compound & symmetry & case & functional & remark & result & experiment \\
\hline
CsSrBiBr$_6$ & P312 & neutral bismuth antisite on the bromine site, pure-element reservoirs, 27-atom supercell & PBEsol+D3(BJ) & doubtful: it includes the strain energy of another functional's geometry & formation energy E$_f$ 4.11 eV & - \\
TiCoSn & P6$_3$/mmc & neutral vacant cobalt site, 36-atom supercell & mBEEF & - & DOS within ~0.4 eV of E$_F$ 0.827 states/eV per atom & - \\
LaRu$_2$B$_2$ & Fddd & (010) surface plane, 4.5 Å thin film & r²SCAN & - & ⟨d$_{NN}$⟩ 2.145 angstrom; distance between the top and bottom atomic planes of the slab 2.769 angstrom; shortest interatomic distance 1.971 angstrom & - \\
Li$_2$MnTeO$_6$ & C2 & - & PBEsol & doubtful & conduction-band effective mass 1.03 m_e & - \\
chalcopyrite AgInS$_2$ & - & - & vdW-DF3-opt1 & - & computed largest gap near E$_F$ 0.219 eV; computed energy separation between the highest filled and lowest empty states 0.219 eV & band gap 1.86 eV (300 K, polarized electroreflectance) \\
Nb$_5$VNi$_2$ & P-4m2 & - & PBEsol & - & polycrystalline longitudinal sound velocity 6.034 km/s; v$_t$ (polycrystal) 3.147 km/s; elastic-constant Debye temperature T$_D$ 421.8 K & - \\
In$_2$GaTeSe$_2$ & - & neutral vacant gallium site (next to 1 In and 3 Te) in a sheet, pure-element reservoirs, 36-atom supercell & MACE-MPA-0 (machine-learned potential) & - & formation energy E$_f$ 1.89 eV & - \\
SnGe$_4$C & I-4m2 & germanium-site phosphorus (next to 2 Ge and 2 Sn), site fraction 1/20 & r²SCAN & - & DOS within ~0.4 eV of E$_F$ 0.157 states/eV per atom & - \\
PdAu$_2$Sn$_2$ & C2/c & (001) surface plane, 13.1 Å thin film & PBEsol & - & DOS within ~0.2 eV of E$_F$ 0.392 states/eV per atom & - \\
Ca5Au2 & C2/c & - & HSE06 & - & DOS within ~0.4 eV of E$_F$ 0.648 states/eV per atom & - \\
MoRh$_5$Ga$_4$ & P4/mmm & (110) surface plane, 8.1 Å thin film & PBEsol & - & γ$_{surf}$ 1.86 J/m2 & - \\
Tb2O3 & P-3m1 & (0001) surface, 5.8 Å film & rMS-RPBEl & - & magnetic moment per atom 2.40 Bohr magnetons per atom & - \\
CaTi2Ga4 & I4/mmm & - & PET-OMat-S (machine-learned potential) & - & shear modulus (VRH average) 52.17 GPa; Hill Young's modulus E$_H$ 127.3 GPa; second-order elastic constant C$_{11}$ 136.5 GPa; second-order elastic constant C$_{12}$ 64.20 GPa; second-order elastic constant C$_{13}$ 35.79 GPa; second-order elastic constant C$_{33}$ 140.1 GPa & - \\
LaCN$_2$Cl & P2$_1$/m & - & r²SCAN & - & shear modulus (VRH average) 38.85 GPa; Hill Young's modulus E$_H$ 100.8 GPa; Voigt-Reuss-Hill Poisson ratio ν$_{VRH}$ 0.298; polycrystalline longitudinal sound velocity 5.509 km/s; v$_t$ (polycrystal) 2.957 km/s; elastic-constant Debye temperature T$_D$ 389.9 K & - \\
Mg$_3$La$_3$Pt$_2$Pd & P-62m & (10-10) surface plane, 6.6 Å thin film & r²SCAN+SOC & - & γ$_{surf}$ 1.07 J/m2 & - \\
ZrAg2 & I4/mmm & (100) surface, 7.0 Å film & HSE06 & - & DOS within ~0.2 eV of E$_F$ 0.520 states/eV per atom & - \\
CaFe$_2$SiP & - & (100)-oriented film, approx. thickness 8 Å, Sr instead of the outermost Ca & HSE06 & - & magnetic moment per atom 1.00 Bohr magnetons per atom & - \\
Nb$_3$V$_2$N$_5$ & Cm & - & r²SCAN & - & DOS within ~0.4 eV of E$_F$ 0.178 states/eV per atom & - \\
Mg$_3$Y$_3$PtCuZn & P3 & neutral vacant yttrium site, 27-atom supercell & r²SCAN & - & DOS within ~0.4 eV of E$_F$ 0.735 states/eV per atom & - \\
ZrTi$_2$Si$_2$ & P4/mbm & - & PET-OMAD-S (machine-learned potential) & - & bulk modulus K 132 GPa & - \\
Co$_2$Si & Pnma & cobalt-site tin (site 1 of 2), site fraction 1/16 & optB86b-vdW & - & DOS within ~0.4 eV of E$_F$ 0.858 states/eV per atom; spin polarization near E$_F$ -5.23 %; total magnetization of the cell 2.358 μ_B; highest spin moment of any atom 0.263 μ_B & - \\
Ga$_4$As$_3$Bi & P-43m & - & PBEsol & - & formation enthalpy -0.17 eV atom⁻¹ & - \\
YbPdPt4 & Cmmm & - & r²SCAN & - & V/N 17.9 Å3/atom & - \\
ordered Ga$_{0.5}$Al$_{0.5}$Sb & C222 & - & N12 & - & formation enthalpy 0.01 eV atom⁻¹ & - \\
TiVWSi$_6$ & P2 & neutral vacant titanium site, pure-element reservoirs, 36-atom supercell & r²SCAN+SOC & doubtful: it includes the strain energy of another functional's geometry & formation energy E$_f$ 3.46 eV & - \\
In$_3$Se$_4$ & R-3m & indium-site sodium (6-fold site), site fraction 1/12 & r²SCAN & - & DOS within ~0.4 eV of E$_F$ 0.100 states/eV per atom & - \\
Mg$_3$BePo$_4$ & P-43m & - & r²SCAN & - & hole effective mass (harmonic mean over directions) 0.283 m_e; shear modulus (VRH average) 14.58 GPa; Hill Young's modulus E$_H$ 38.52 GPa; excess enthalpy over a mechanical mixture of F-43m BePo and F-43m MgPo 35.52 meV atom⁻¹; Voigt-Reuss-Hill Poisson ratio ν$_{VRH}$ 0.321; polycrystalline longitudinal sound velocity 3.131 km/s & - \\
Zr$_6$NbC$_7$ & R-3m & neutral vacant zirconium site (site 2 of 3), 42-atom supercell & rev-vdW-DF2 & doubtful: the cell's symmetry or starting geometry may have kept it from a lower structure & DOS within ~0.4 eV of E$_F$ 0.228 states/eV per atom & - \\
Sn$_2$GeSi$_4$C$_3$ & Cm & - & HSE12 & doubtful: it includes the strain energy of another functional's geometry & excess enthalpy over a mechanical mixture of Cm Sn$_3$Si$_4$C$_3$ and Cm Ge$_3$Si$_4$C$_3$ -2.222 meV atom⁻¹ & - \\
CdSe & P4$_2$/mnm & - & r²SCAN & - & onset energy of strong light absorption (abs. coeff. 10/μm) 2.818 eV; optical constant n at 193 nm 2.166; k (193 nm) 1.581 & CdSe (P63mc): refractive index 2.5 (single crystal, at 10000 nm) \\
TaCo$_2$Ni & I-4m2 & - & SevenNet-0 (machine-learned potential) & - & shear modulus (VRH average) 49.14 GPa; Hill Young's modulus E$_H$ 136.8 GPa; second-order elastic constant C$_{11}$ 256.0 GPa; second-order elastic constant C$_{12}$ 214.8 GPa; second-order elastic constant C$_{13}$ 176.0 GPa; second-order elastic constant C$_{33}$ 265.1 GPa & - \\
Co$_5$Pt$_2$ & C2/m & (100) surface plane, 8.0 Å thin film & r²SCAN & - & computed bandgap energy 0.00 eV & - \\